DFT results

DFT (r2SCAN) run on cristobalite-type BPO4 finished: volume per atom = 10.5 Å³/atom [measured: volume 10.38 Å³/atom (diffraction)]
SevenNet-0 (machine-learned potential) run on ZrHfMn (space group #74) finished: K0 = 145 GPa
PET-OMAD-S (machine-learned potential) run on Zr4AlCd (space group #187) finished: volume per atom = 20.7 Å³/atom
SevenNet-l3i5 (machine-learned potential) run on CuNi3Ag2Sn2 (space group #25) finished: K0 = 122 GPa
DFT (PBEsol) run on Hf2ZrTiO8 (space group #65), +2.4% (010) biaxial strain finished: longest center-to-vertex distance in the Zr coordination polyhedron = 2.149 Å, strain along the (010) plane normal = -1.020 %
DFT (r2SCAN) run on NbMo3N4 (space group #187), -2% (10-10) biaxial strain finished: lattice constant c = 11.21 Å, D_calc = 9.095 g cm⁻³, ⟨dNN⟩ = 2.149 Å, minimum first-shell distance around N = 2.121 Å, longest center-to-vertex distance in the N coordination polyhedron = 2.203 Å, strain along the (10-10) plane normal = 1.441 %
GFN1-xTB (tight binding) run on ordered Zr0.25Ti0.75O2 (space group #115), -1.5% strain applied along the [001] axis finished: strain-induced change in total energy = 0.485 meV/atom, longitudinal stress in uniaxial tension (+) or compression (−) = -0.970 GPa
hybrid DFT (HSE06) run on SrCaZrTiO6 (space group #82) finished: theoretical electronic band gap = 4.56 eV